Computed values

Al₂OsRu (P4/mmm, #123); DFT (PBEsol); density: 10.76 g/cm³; mean distance to the nearest neighbour: 2.586 Å; mean distance from Os to its 8 nearest neighbours: 2.586 Å; mean distance from Ru to its 8 nearest neighbours: 2.586 Å
zinc-blende SeZn, biaxially strained by -2.4% in the (001) plane; DFT (PBEsol); density: 5.484 g/cm³; mean distance to the nearest neighbour: 2.423 Å; shortest distance from Zn to its first shell of neighbours: 2.423 Å; longest distance from Zn to its first shell of neighbours: 2.423 Å; strain normal to the (001) plane: 2.847 % [lab value: unstrained SeZn (cubic, F-43m): density = 5.26 g/cm³]
BNi (Pnma, #62); DFT (PBEsol); density: 7.331 g/cm³; mean distance to the nearest neighbour: 1.947 Å; lattice constant a: 5.420 Å; lattice constant b: 2.961 Å; lattice constant c: 3.924 Å; mean distance from the Ni site to its 7 nearest neighbours: 2.135 Å [lab value: BNi (CrB type, Cmcm): density = 7.13 g/cm³]
Cu₃Rh (Pm3̄m, #221); DFT (PBEsol); density: 10.15 g/cm³; mean distance to the nearest neighbour: 2.570 Å; lattice constant a: 3.635 Å; mean distance from Rh to its 12 nearest neighbours: 2.570 Å; mean distance from Cu to its 12 nearest neighbours: 2.570 Å
InN₄Ti₃ (Pm3̄m, #221); DFT (PBEsol); density: 6.396 g/cm³; mean distance to the nearest neighbour: 2.169 Å; lattice constant a: 4.338 Å; mean distance from Ti to its 6 nearest neighbours: 2.169 Å; mean distance from In to its 6 nearest neighbours: 2.169 Å
LiI (P63mc); DFT (PBEsol); density: 3.495 g/cm³; mean distance to the nearest neighbour: 2.743 Å; lattice constant a: 4.496 Å; lattice constant c: 7.267 Å; shortest distance from Li to another atom: 2.743 Å [lab value: LiI (B1, Fm-3m): density = 4.06 g/cm³; LiI (P63mc): a = 4.514, c = 7.311 Å (film, X-ray diffraction)]
Ti2CN (P4/mmm); DFT (PBEsol); density: 5.282 g/cm³; mean distance to the nearest neighbour: 2.123 Å; lattice constant a: 3.002 Å; lattice constant c: 4.247 Å; mean distance from the Ti site to its 6 nearest neighbours: 2.123 Å
LiF (Fm-3m); DFT (PBEsol); density: 2.679 g/cm³; mean distance to the nearest neighbour: 2.003 Å; lattice constant a: 4.006 Å; mean distance from the F site to its 6 nearest neighbours: 2.003 Å [lab value: density = 2.64 g/cm³ (cubic, 298 K), a = 4.026 Å (cubic, 298 K, asymmetric X-ray film method)]